Li2MgSb (P63/mmc) by DFT-r2SCAN → DOS within ~0.2 eV of E_F 0.386 states/eV per atom
B1 tantalum carbide by DFT-PBEsol → volume per atom 11 Å³/atom [expt.: volume 11.04 Å³/atom (diffraction)]
MgCd2Zn3Se6 (P31m), +1.2% uniaxial strain along [1-100] by PBE+U → electron effective mass 0.13 m₀
GaB5N6 (P-62m) by HSE06@PBE → calculated band gap E_g 5.2 eV
Cs2RbMn3F9 (P63/mmc) by DFT-r2SCAN → maximum local spin moment 4.600 μ_B
PdTaNbTe6, sheet by DFT-PBE → average nearest-neighbor distance 2.735 Å, height difference Δz between the highest and lowest atoms 4.284 Å, length of lattice vector a 3.594 Å, b-axis length 20.23 Å, average nearest-neighbor distance at the 3-coordinate Te site 2.811 Å
MgZn2O3 (Cm), Cm order with 39% unlike pairs by DFT (LDA) → density ρ 4.931 g/cc, average nearest-neighbor distance 1.944 Å, length of lattice vector a 11.68 Å, b-axis length 3.217 Å, unit-cell parameter c 7.514 Å, conventional unit-cell parameter β 104.3 degrees
tantalum disulfide, sheet, +3% biaxial strain in its plane by PET-OMat-S (machine-learned potential) → strain energy 18.61 meV per atom, mean in-plane 2D stress (positive = tensile) 2.710 N/m
cobalt(II) fluoride (P42/mnm) by DFT-PBEsol → density ρ 4.696 g/cc, length of lattice vector a 4.652 Å [expt.: density 4.46 g/cm³ (298 K), a = 4.695, c = 3.177 Å (diffraction)]
Sc2AlN3 (I4/mmm), +2.4% biaxial strain in the (110) plane, other dimensions held by DFT-PBE (remark: without LO-TO splitting) → top zone-centre optical mode 657 cm⁻¹
Zr2VN3 (P-3m1) by PET-OMat-S (machine-learned potential) → compression modulus 236 GPa
PbTi2HfS6 (P4/mmm) by DFT-PBEsol (remark: doubtful) → DOS within ~0.2 eV of E_F 0.625 states/eV per atom
Ba2ZrTiO6 (P4/mmm) by DFT-PBEsol (remark: doubtful: it includes the strain energy of another functional's geometry) → formation energy per atom -3.3 eV/atom
B3P2As (Cm) by HSE06@PBE → calculated band gap E_g 1.7 eV
GeSiO4 (C2221), -1% uniaxial strain along [001] by DFT-PBEsol → ε(0) 5
tetragonal germanium dioxide, at 10 GPa by DFT (LDA) → calculated smallest direct gap 2.010 eV [expt.: GeO2 (rutile, P42/mnm) at ambient pressure: band gap 4.68 eV]
WMo5N6 (C2/m) by optB88-vdW → DOS within ~0.4 eV of E_F 0.484 states/eV per atom
EuNiAs (P63/mmc) by PBE+U → maximum local spin moment 6.710 μ_B
Zr3NbTi4Si8 (Pmm2) by DFT-PBE → maximum first-shell Zr–neighbour separation r_max 3.102 Å
InGaSe2 (R3m), +2% biaxial strain in the (0001) plane, other dimensions held by PBE+D3(BJ) (remark: without LO-TO splitting) → top zone-centre optical mode 258 cm⁻¹
NiCuIn (P3m1) by DFT-PBEsol → length of lattice vector a 2.939 Å, unit-cell parameter c 11.69 Å, density ρ 9.000 g/cc, average nearest-neighbor distance 2.536 Å
ScGaN2 (P3m1) by DFT-PBEsol (remark: without LO-TO splitting) → top zone-centre optical mode 617 cm⁻¹
Sn3Si2 (R3m) by DFT-PBE (remark: doubtful: it includes the strain energy of another functional's geometry) → formation energy per atom 0.1 eV/atom
D023 hafnium trialuminide (I4/mmm), +2% biaxial strain in the (110) plane by DFT-PBE → DOS within ~0.2 eV of E_F 0.280 states/eV per atom, strain energy 10.52 meV per atom, ⟨σ_∥⟩ (tension positive) 4.688 GPa